## Tl2MnScO6 (P1)
HSE06 hybrid DFT results
calculated min. direct gap: 1.65 eV
calculated band gap with SOC: 1.62 eV

## F₈InNa₂Pu (Pmmm)
r2SCAN meta-GGA results
calculated min. direct gap: 0.54 eV
calculated band gap with SOC: 0.30 eV

## AgNiS₃Ti (P2₁/m)
HSE06 hybrid DFT results
calculated min. direct gap: 1.11 eV

## AgBr₆RbSn₂ (R3)
HSE06 hybrid DFT results
calculated min. direct gap: 2.66 eV
calculated band gap with SOC: 2.37 eV
calculated direct band gap with SOC: 2.45 eV

## Cs₂F₆Pu (P-3m1)
r2SCAN+U results
calculated min. direct gap: 2.26 eV
calculated band gap with SOC: 2.02 eV

## Na2SrU2O7 (I4/mmm)
r2SCAN+U results
calculated min. direct gap: 2.52 eV
calculated band gap with SOC: 2.06 eV

## paracelsian-type Ga₂O₈Si₂Sr
HSE06 hybrid DFT results
calculated min. direct gap: 5.97 eV
calculated band gap with SOC: 5.97 eV

## Ca₃O₇Sn₂ (Cmc2₁)
GW (G₀W₀@r2SCAN) results
calculated min. direct gap: 5.13 eV
Z factor at the valence band edge: 0.77
quasiparticle residue at the bottom of the conduction band: 0.83
calculated band gap with SOC: 5.07 eV
calculated direct band gap with SOC: 5.13 eV

## BaO₆PtRh (P312)
HSE06 hybrid DFT results
calculated min. direct gap: 0.62 eV

## Cs₄NiP₂S₈ (P-1)
HSE06 hybrid DFT results
calculated min. direct gap: 3.19 eV
calculated band gap with SOC: 3.10 eV

## Au₂SrTe₂ (I4₁/amd)
HSE06 hybrid DFT results
calculated min. direct gap: 1.92 eV
calculated band gap with SOC: 1.80 eV
calculated direct band gap with SOC: 1.80 eV

## zinc tellurite (ZnTeO₃) (Pbca)
HSE06 hybrid DFT results
calculated min. direct gap: 4.91 eV
calculated band gap with SOC: 4.86 eV
calculated direct band gap with SOC: 4.86 eV

## CrO₆TlW (P312)
HSE06 hybrid DFT results
calculated min. direct gap: 2.18 eV
calculated band gap with SOC: 2.05 eV

## Pb2BiFeO6 (C2/m)
HSE06 hybrid DFT results
calculated min. direct gap: 2.01 eV
calculated band gap with SOC: 1.90 eV

## AcLa₂O₈Pu (P2/m)
HSE06 hybrid DFT results
calculated min. direct gap: 2.10 eV

## CaCl₅CsHg (C2/c)
r2SCAN+rVV10 results
calculated min. direct gap: 3.40 eV
calculated band gap with SOC: 3.38 eV

## AgCr₂KO₇ (Pnma)
r2SCAN meta-GGA results
calculated min. direct gap: 1.64 eV

## F₁₀PaRb₄ (C2/m)
r2SCAN meta-GGA results
calculated min. direct gap: 2.11 eV
calculated band gap with SOC: 2.05 eV

## Ba₂La₃Cu₂CmO₁₀ (Amm2)
HSE06 hybrid DFT results
calculated min. direct gap: 3.92 eV
calculated band gap with SOC: 3.44 eV

## F₆FeTi (Immm)
r2SCAN+U results
calculated min. direct gap: 1.50 eV

## FrLi₂P (Pmmn)
HSE06 hybrid DFT results
calculated min. direct gap: 1.17 eV
calculated band gap with SOC: 1.17 eV
calculated direct band gap with SOC: 1.17 eV

## F₆FeY (R-3)
HSE06 hybrid DFT results
calculated min. direct gap: 5.61 eV

## K₃NaO₆Pb₂ (C2/m)
HSE06 hybrid DFT results
calculated min. direct gap: 2.78 eV
calculated band gap with SOC: 2.65 eV
calculated direct band gap with SOC: 2.78 eV

## Br₂Cu₃O₄Sr₂ (I4/mmm)
HSE06 hybrid DFT results
calculated min. direct gap: 3.51 eV

## β-AsLiSe₂
HSE06 hybrid DFT results
calculated min. direct gap: 1.36 eV
calculated band gap with SOC: 1.24 eV
experiment: band gap 1.06 eV (powder), optical gap 1.06 eV (at an unstated temperature)

## BaCrIO₆ (P312)
HSE06 hybrid DFT results
calculated min. direct gap: 3.67 eV
calculated band gap with SOC: 3.55 eV

## Cs₂F₆KPd (I4/mmm)
HSE06 hybrid DFT results
calculated min. direct gap: 2.93 eV

## CsH₂RbSe₂ (Pm)
HSE06 hybrid DFT results
calculated min. direct gap: 3.63 eV
calculated band gap with SOC: 3.51 eV
calculated direct band gap with SOC: 3.51 eV

## Ag₂O₇Se₂ (C2/m)
HSE06 hybrid DFT results
calculated min. direct gap: 2.45 eV
calculated band gap with SOC: 1.93 eV

## MoO₆Sr₃ (C2/m)
HSE06 hybrid DFT results
calculated min. direct gap: 3.80 eV
calculated band gap with SOC: 3.59 eV

## AsCCs₂MnO₇ (P2₁/m)
r2SCAN+U results
calculated min. direct gap: 2.14 eV

## Ag₂Br₆LiPd (P1)
HSE06 hybrid DFT results
calculated min. direct gap: 1.30 eV